With r2SCAN+D4, we obtain for CaCu$_2$SiS$_4$ [I-42m, #121] a volume of 19.3 Å³/atom.
With r2SCAN+SOC, we obtain for TiVRu2N2 [Imm2] a computed band gap of 0.00 eV.
With DFT-PBEsol, we obtain for Ga$_2$CS [I-42d, #122] a static permittivity of 12.9.
Calculations on InGa$_2$P$_3$ [I-4m2, #119] (+3% biaxial strain in the (001) plane, other dimensions held) with DFT (r2SCAN) yield a computed smallest direct gap of 1.239 eV.
Calculations on α-CdP$_2$ (-1.5% uniaxial strain along [010]) with PBEsol+D3 yield an energy relative to the unstrained cell of 0.958 meV/atom and a uniaxial stress, positive in tension of -0.909 GPa.
Calculations on Zn8S3Se5 [R3m] with WC yield a computed smallest direct gap of 1.455 eV.
Calculations on AlB2-type ScB2 [P6/mmm] with DFT (r2SCAN) yield an energy of formation of -0.92 eV/atom. Measurements on it find a formation enthalpy of -307 kJ/mol (298 K, solute-solvent drop calorimetry).
Calculations on Ga4BSb5 [R3m] with SevenNet-0 (machine-learned potential) yield an elastic constant C44 of 12.91 GPa, a Poisson's ratio (Hill average) of 0.354, a Vickers hardness (empirical estimate) of 2.222 GPa, a longitudinal speed of sound in a polycrystal of 3.441 km/s, a transverse speed of sound in a polycrystal of 1.637 km/s and an elastic Debye temperature of 182.4 K.
With DD-r2SCANH+SOC, we obtain for Rb$_2$CaZnF$_6$ [Fm-3m, #225] a computed band gap of 11.54 eV.
Calculations on YZrTaO6 [P42nm] (on the lattice of ScZrTaO6) with HSE06+BSE yield a binding energy of the lowest direct exciton of 0.535 eV and a refractive index at 589 nm with excitons of 2.220.
Calculations on ST12 Si with DFT-PBEsol yield a highest zone-centre vibration of the computed cell of 507.0 cm⁻¹.
With HSEsol, we obtain for m-GaTe (+4.5% uniaxial strain along [010], other dimensions held) a computed smallest direct gap of 1.292 eV. Measurements on unstrained GaTe (C2/m) find a band gap of 1.66 eV (298 K).